First-principles data

thallium tantalum selenide (Tl$_3$TaSe$_4$) in #217 | GW (G₀W₀@PBEsol) | computed lowest direct bandgap: 2.945 eV
Mg2GeSiO6 in Cc, +3.6% uniaxial strain along [010], other dimensions held | DFT-PBE | computed lowest direct bandgap: 3.429 eV
cubic BaZrO3 in Pm-3m, +1% biaxial strain in the (111) plane | GLLB-SC | computed lowest direct bandgap: 6.135 eV; vs experiment: unstrained BaZrO3 (cubic perovskite, Pm-3m): smallest direct gap = 5.3 eV (Gamma-Gamma)
Li$_8$S$_3$O in #221 | DFT (r2SCAN) | computed lowest direct bandgap: 3.555 eV
GeSi3 in P3m1, +2% biaxial strain in the (10-10) plane | GW (G₀W₀@PBE) | computed lowest direct bandgap: 1.087 eV
BiAsS$_3$, freestanding sheet, cell parameters taken from BiSbS$_3$ | HSE06@PBE | computed lowest direct bandgap: 1.585 eV
InAlSb2 in P-4m2, +3% shear strain between [001] and [110] | HSE06@PBE | computed lowest direct bandgap: 1.254 eV
gallium vanadium nitride (Ga$_3$V$_3$N$_8$) in #6 | DFT-PBE | computed lowest direct bandgap: 0.941 eV
GaI$_3$O$_9$ in #173, cell parameters taken from AlI$_3$O$_9$ | HSE03 | computed lowest direct bandgap: 4.208 eV; vs experiment: unstrained GaI3O9 (P63): optical gap = 3.94 eV (at an unstated temperature, by optical measurement)
ordered In$_{0.75}$Ga$_{0.25}$Se in #156 | DFT (LDA) (remark: doubtful: the gap is so narrow that the bands may be crossed or inverted) | computed lowest direct bandgap: 0.123 eV
K5CuSe3 in P-62m, on the lattice of K5NaSe3 | hybrid DFT (HSE06) | computed lowest direct bandgap: 1.630 eV
CaI2 in Pnnm, -0.8% uniaxial strain along [010] | DFT (r2SCAN) | computed lowest direct bandgap: 3.993 eV
GaBN$_2$ in #160 | GW (G₀W₀@PBE) | computed lowest direct bandgap: 4.780 eV
paraelectric CsH$_2$PO$_4$ | DFT-PBE | computed lowest direct bandgap: 5.214 eV
hexagonal Ge2Sb2Te5 in P-3m1, +2.4% shear strain between [0001] and [1-100] | HSE06@PBE | computed lowest direct bandgap: 0.498 eV; vs experiment: unstrained Ge2Sb2Te5 (hexagonal, P-3m1): optical gap = 0.5 eV
tin tungsten oxide (SnWO$_5$) in #6, shear strain of +1.5% between the [001] and [010] directions | HSE06@PBE (remark: doubtful: the cells may differ in a second way, such as a distortion that only some of them made, so their differences needn't come from the stated change) | computed lowest direct bandgap: 2.972 eV